{"formula": "Fe3Ni", "sg": "Pm-3n", "xc": "PBEsol+SOC", "magnetization M [μ_B/atom]": 2.0}
{"formula": "Li2ReCl6", "sg": "P-31m, no. 162", "case": "at the lattice parameters of Li2ReBr6", "xc": "r2SCAN", "magnetization M [μ_B/atom]": 0.3}
{"formula": "CeRu2As2", "sg": "I4/mmm, no. 139", "case": "biaxially strained by +2% in the (001) plane, cell otherwise fixed", "xc": "r2SCAN", "magnetization M [μ_B/atom]": 0.1, "measured": "unstrained CeRu2As2 (I4/mmm): saturation moment per atom = 0.234 μB (powder, in a saturating field, along c, 2 K, high-field magnetisation along the easy axis)"}
{"formula": "LaMnPd", "sg": "Pnma, no. 62", "xc": "PBE", "magnetization M [μ_B/atom]": 1.3}
{"formula": "LaMnSbO6", "sg": "P312, no. 149", "case": "6 GPa", "xc": "HSE06", "magnetization M [μ_B/atom]": 0.3}
{"formula": "VBiO3", "sg": "Pm-3m", "case": "on the lattice of AlBiO3", "xc": "r2SCAN", "magnetization M [μ_B/atom]": 0.4}
{"formula": "CoPd", "sg": "Pmma, no. 51", "case": "under biaxial strain of +3% in the (001) plane", "xc": "rMS-RPBEl", "magnetization M [μ_B/atom]": 1.2, "measured": "unstrained CoPd (phase not stated): saturation moment per atom = 1.16 μB"}
{"formula": "Ti2Co3Al", "sg": "P4/mmm, no. 123", "xc": "TPSS", "magnetization M [μ_B/atom]": 0.3}
{"formula": "MnFe2PdPt2", "sg": "P4mm, no. 99", "case": "at the lattice parameters of MnFe2PdNi2", "xc": "HSE06", "remark": "doubtful: it relaxed to a cell whose proportions differ from the given one's by over 8%", "magnetization M [μ_B/atom]": 2.0}
{"formula": "Sr2CoN2O8", "sg": "C2/m, no. 12", "case": "8 GPa", "xc": "HSE06", "magnetization M [μ_B/atom]": 0.1}
{"formula": "LaNi2S4", "sg": "I41/a, no. 88", "case": "ferromagnetic configuration", "xc": "PBEsol+U", "magnetization M [μ_B/atom]": 0.1}
{"formula": "Rb2LiMnH6", "sg": "P-3m1, no. 164", "xc": "MS-B86bl", "magnetization M [μ_B/atom]": 0.2}